Simulation summary

formula & symmetry & case & theory & remark & result & lab value \\
\hline
intermetallic Y$_{3}$ZrIr$_{2}$Rh$_{2}$ & P4mm & 2/2 SL & DFT (r2SCAN) & - & DOS near E$_{F}$ (about ±0.4 eV) 0.489 states/eV per atom & - \\
Al$_{4}$AsAu$_{3}$BaSr & Pmm2 & 1/1 SL & DFT (r2SCAN) & - & average volume per atom 22.0 Å³/atom & - \\
intermetallic Ta$_{6}$AlGa & Amm2 & 1/1 SL & PET-OMAD-S (machine-learned potential) & - & Voigt–Reuss–Hill shear modulus 70.55 GPa; VRH Young's modulus 186.7 GPa; highest Γ-point phonon frequency of the simulation cell 331.1 cm⁻¹; Poisson's ratio from the Hill-averaged bulk and shear moduli 0.323; longitudinal acoustic velocity (polycrystalline average) 4.320 km s⁻¹; shear sound speed (polycrystalline) 2.208 km s⁻¹ & - \\
FI$_{2}$La & - & two-dimensional structure, bilayer, 0° twist, I atop La & HSE12 & - & calculated bandgap 4.12 eV & - \\
MnNiSe$_{2}$ (manganese nickel selenide) & P$\bar{4}$m2 & - & r2SCAN+rVV10 & - & crystal density 6.162 g/cm3; mean nearest-neighbour distance 2.308 Å; lattice parameter a 3.659 Å; cell length c 5.467 Å; average distance between Se and its 4 nearest neighbours 2.308 Å & - \\
MgIr$_{2}$CoC (magnesium iridium cobalt carbide) & P4/mmm & - & BLYP & doubtful & ΔH$_{f}$ -0.16 eV atom⁻¹ & - \\
SrLiP & P-6m2 & - & PET-OMat-S (machine-learned potential) & - & bulk elastic modulus 41 GPa & - \\
BaCaCuLiO$_{4}$ & Pmmm & 1/1 SL & DFT-PBEsol & - & ΔH$_{f}$ -1.98 eV atom⁻¹ & - \\
intermetallic TiNb & P$\bar{3}$m1 & 2/2 SL & DFT-PBEsol & - & DOS near E$_{F}$ (about ±0.4 eV) 1.363 states/eV per atom & - \\
YCu$_{3}$As$_{2}$ (yttrium copper arsenide) & P$\bar{3}$m1 & - & PET-MAD-S 1.6 (machine-learned potential) & - & C11 182.6 GPa; C12 85.92 GPa; C13 52.80 GPa; C33 149.5 GPa; C44 15.73 GPa; highest Γ-point phonon frequency of the simulation cell 201.3 cm⁻¹ & - \\
CoPdGe2 & Pmc21 & 1 + 1 superlattice & DFT (r2SCAN) & - & average volume per atom 14.4 Å³/atom & - \\
NaRhSe$_{2}$ (sodium rhodium selenide) & R$\bar{3}$m & - & RPA@r2SCAN & - & ΔH$_{f}$ -0.82 eV atom⁻¹ & - \\
SeTe$_{2}$ & - & two-dimensional structure, 2L, parallel orientation, Te eclipsing Te & r2SCAN+D3(BJ) & doubtful: a label or description may not fit the structure that was computed & interlayer binding energy E$_{b}$ of the two sheets 0.345 J/m2 & - \\
AgCu2I2Br2 & P-42m & 2 + 2 superlattice & WC & - & DOS near E$_{F}$ (about ±0.4 eV) 0.829 states/eV per atom & - \\
intermetallic MnFeCoGa & I$\bar{4}$m2 & 3/3 SL & PET-OMat-S (machine-learned potential) & - & bulk elastic modulus 148 GPa & - \\
B$_{2}$C$_{2}$LiNa & P$\bar{6}$m2 & 4/4 SL & DFT-PBEsol & - & average volume per atom 8.5 Å³/atom & - \\
K$_{2}$AlInSb$_{2}$ (potassium aluminum indium antimonide) & Cm & 1/1 SL & SG4 & doubtful: it includes the strain energy of another functional's geometry & ΔH$_{f}$ -0.26 eV atom⁻¹ & - \\
Sr$_{2}$FeCuO$_{4}$ (strontium iron copper oxide) & C2/m & 2/2 SL & DFT-PBEsol & not the ground state & largest atomic spin magnetic moment 2.402 μB & - \\
KNaIn$_{2}$As$_{2}$ (potassium sodium indium arsenide) & P2$_{1}$/m & 2/2 SL & DFT (LDA) & doubtful: it includes the strain energy of another functional's geometry & ΔH$_{f}$ -0.42 eV atom⁻¹ & - \\
CaPbTl2Se2Br2 & R3m & 1 + 1 superlattice & DFT (LDA) & doubtful: it includes the strain energy of another functional's geometry & ΔH$_{f}$ -1.19 eV atom⁻¹ & - \\
MoS$_{6}$Se$_{2}$SnTa$_{2}$ & Pm & 1/1 SL & PBEsol+DMFT & - & largest paramagnetic-state d-shell local moment at long times 0.142 μB; maximum short-time (τ = 0) d-shell moment 1.774 μB; quasiparticle mass enhancement 1/Z 1.038 & - \\
intermetallic Hf$_{2}$CrZn & P4/mmm & - & TM & doubtful: it includes the strain energy of another functional's geometry & ΔH$_{f}$ -0.06 eV atom⁻¹ & - \\
Sc3Cu2 & P-3m1 & - & hybrid DFT (HSE06) & - & average volume per atom 20.0 Å³/atom & - \\
intermetallic Hf$_{6}$PtPd & Pm$\bar{3}$ & - & hybrid DFT (HSE06) & - & ΔH$_{f}$ -0.40 eV atom⁻¹ & - \\
BCuSSe & P$\bar{4}$ & 2/2 SL & B3LYP & - & strong-absorption onset (α = 10 μm⁻¹) 4.150 eV; reflectivity at 589 nm 22.20 %; refractive index at 589 nm 2.781; imaginary part of the refractive index at 589 nm 0.000; refractive index at 193 nm 2.425; imaginary part of the refractive index at 193 nm 1.882 & - \\
intermetallic Cr$_{2}$Co$_{2}$AlGa & Aem2 & 2/2 SL & DFT-PBEsol & - & average distance between Ga and its 12 nearest neighbours 2.576 Å & - \\
intermetallic HfTiInAl & P4mm & - & HSE12s+SOC & - & average volume per atom 18.8 Å³/atom & - \\
copper indium selenide & P$\bar{4}$m2 & - & PBEsol+D3(BJ) & - & Voigt–Reuss–Hill shear modulus 21.64 GPa; VRH Young's modulus 58.82 GPa; C11 106.7 GPa; C12 41.87 GPa; C13 60.61 GPa; C33 86.21 GPa & CuInSe2 (I-42d): shear modulus 21.81 GPa (polycrystal, 295 K, from pulse-echo speeds of sound), Young's modulus 58.94 GPa (polycrystal, 295 K, from pulse-echo speeds of sound) \\
FrZnAs (francium zinc arsenide) & P$\bar{6}$m2 & - & hybrid DFT (HSE06) & - & average volume per atom 32.2 Å³/atom & - \\
intermetallic TaW$_{3}$ & Immm & - & DFT (r2SCAN) & - & average volume per atom 16.4 Å³/atom & - \\
BaSrZr$_{2}$As$_{4}$ (barium strontium zirconium arsenide) & P$\bar{3}$m1 & 2/2 SL & DFT-PBEsol & doubtful: differences from other cells or methods may come from unequal k-meshes, smearings or other settings & DOS near E$_{F}$ (about ±0.4 eV) 0.215 states/eV per atom & - \\
hübnerite (manganese(II) tungstate) & - & - & HISS & not the ground state & electron effective mass m* 2.10 mₑ & - \\